{"compound": "ruthenium molybdenum nitride (RuMo₃N₄)", "space_group": "P6̄m2", "method": "PBEsol", "V/N [Å³/atom]": 9.9}
{"compound": "monoclinic ZrO₂", "system": "at 3 GPa", "method": "PBEsol", "V/N [Å³/atom]": 11.4, "lab value": "ZrO2 (P21/c) at ambient pressure: volume 11.73 Å³/atom (298 K, diffraction)"}
{"compound": "antifluorite Na2S", "space_group": "Fm-3m", "system": "-2% biaxial strain in the (001) plane", "method": "PBEsol", "V/N [Å³/atom]": 22.2, "lab value": "unstrained Na2S (Fm-3m): volume 23.39 Å³/atom (diffraction)"}
{"compound": "lutetium gold germanide (LuAuGe)", "space_group": "P6₃mc", "system": "at 12 GPa", "method": "PBEsol", "V/N [Å³/atom]": 17.7, "lab value": "LuAuGe (P63mc) at ambient pressure: volume 19.68 Å³/atom (diffraction)"}
{"compound": "LiGa3", "space_group": "Pm-3m", "method": "PET-OMAD-S (machine-learned potential)", "V/N [Å³/atom]": 15.9}
{"compound": "gallium aluminum phosphide (Ga₂AlP₃)", "space_group": "I4̄m2", "method": "PET-OMat-S (machine-learned potential)", "V/N [Å³/atom]": 20.9}
{"compound": "alpha-LaC₂", "method": "PBEsol", "V/N [Å³/atom]": 16.5, "lab value": "volume 16.95 Å³/atom (diffraction)"}
{"compound": "silver copper germanide (AgCu₂Ge)", "space_group": "Fm3̄m", "method": "r2SCAN", "V/N [Å³/atom]": 14.2}
{"compound": "AgAl intermetallic", "space_group": "P6̄m2", "method": "optB88-vdW", "V/N [Å³/atom]": 17.4, "lab value": "AgAl (R-3m): volume 17.18 Å³/atom (diffraction)"}
{"compound": "L12 ScGa3", "space_group": "Pm-3m", "method": "PBE", "V/N [Å³/atom]": 17.5, "lab value": "volume 17.17 Å³/atom (diffraction)"}
{"compound": "orthorhombic BaBr2", "space_group": "Pnma", "method": "PBEsol", "V/N [Å³/atom]": 32.9, "lab value": "volume 33.90 Å³/atom (diffraction)"}
{"compound": "NbZn₂ intermetallic", "space_group": "Fd3̄m", "method": "PBEsol", "V/N [Å³/atom]": 14.4, "lab value": "NbZn2 (P63/mmc): volume 15.02 Å³/atom (diffraction)"}
{"compound": "zirconium titanium nitride (Zr₃TiN₄)", "space_group": "Pm3̄m", "method": "PBE", "V/N [Å³/atom]": 11.7}
{"compound": "graphite (C)", "space_group": "P63/mmc", "system": "at 4 GPa", "method": "optB88-vdW", "V/N [Å³/atom]": 8.2, "lab value": "C (P63/mmc) at ambient pressure: volume 8.82 Å³/atom (diffraction)"}
{"compound": "hafnium niobium carbide (HfNbC₂)", "space_group": "P6̄m2", "method": "PBEsol+SOC", "V/N [Å³/atom]": 12.1}
{"compound": "zincblende BeSe", "space_group": "F4̄3m", "system": "uniaxial strain ∥ [111]: -0.75%", "method": "PBEsol", "V/N [Å³/atom]": 16.8}
{"compound": "rhombohedral BaTiO₃", "method": "rigid-ion Morse (force field)", "remark": "doubtful", "V/N [Å³/atom]": 12.8, "lab value": "volume 12.85 Å³/atom (diffraction)"}
{"compound": "CuPt", "space_group": "P4/mmm", "method": "PBE", "V/N [Å³/atom]": 13.8}
{"compound": "B2 LiMg", "method": "PBEsol", "V/N [Å³/atom]": 19.9}
{"compound": "cooperite (PtS)", "method": "PW91", "V/N [Å³/atom]": 19.2, "lab value": "volume 18.36 Å³/atom (diffraction)"}
{"compound": "GaCu", "space_group": "P3m1", "method": "r2SCAN", "V/N [Å³/atom]": 14.0}
{"compound": "B1 LuS", "method": "r2SCAN", "V/N [Å³/atom]": 19.3, "lab value": "volume 19.12 Å³/atom (diffraction)"}
{"compound": "C54 TiSi₂", "method": "r2SCAN", "V/N [Å³/atom]": 14.0, "lab value": "volume 14.14 Å³/atom (diffraction)"}
{"compound": "Zr2TaC2N", "space_group": "P-3m1", "method": "PBEsol", "V/N [Å³/atom]": 11.8}
{"compound": "AgSn₃ intermetallic", "space_group": "P3̄m1", "method": "AM05", "V/N [Å³/atom]": 24.2}
{"compound": "Al3PAs2", "space_group": "I-4m2", "method": "PBEsol+D3", "V/N [Å³/atom]": 22.1}
{"compound": "strontium lead fluoride (Sr₃PbF₈)", "space_group": "Pm3̄m", "method": "PBEsol", "V/N [Å³/atom]": 16.2}
{"compound": "yttrium gallium nitride (YGaN₂)", "space_group": "P3m1", "method": "PET-OMat-S (machine-learned potential)", "V/N [Å³/atom]": 15.2}
{"compound": "CaF2-type CoSi₂", "method": "r2SCAN", "V/N [Å³/atom]": 12.5, "lab value": "volume 12.87 Å³/atom (diffraction)"}
{"compound": "delafossite CuInO₂", "space_group": "R3̄m", "system": "at 1.5 GPa", "method": "PBE", "V/N [Å³/atom]": 14.1, "lab value": "CuInO2 (R-3m) at ambient pressure: volume 13.60 Å³/atom (diffraction)"}
{"compound": "zinc telluride (ZnTe)", "space_group": "F4̄3m", "method": "PET-OMat-S (machine-learned potential)", "V/N [Å³/atom]": 29.5, "lab value": "volume 28.22 Å³/atom (diffraction)"}
{"compound": "zincblende AlAs", "system": "uniaxial strain ∥ [110]: -2.4%", "method": "AM05", "V/N [Å³/atom]": 22.7, "lab value": "unstrained AlAs (F-43m): volume 22.67 Å³/atom (diffraction)"}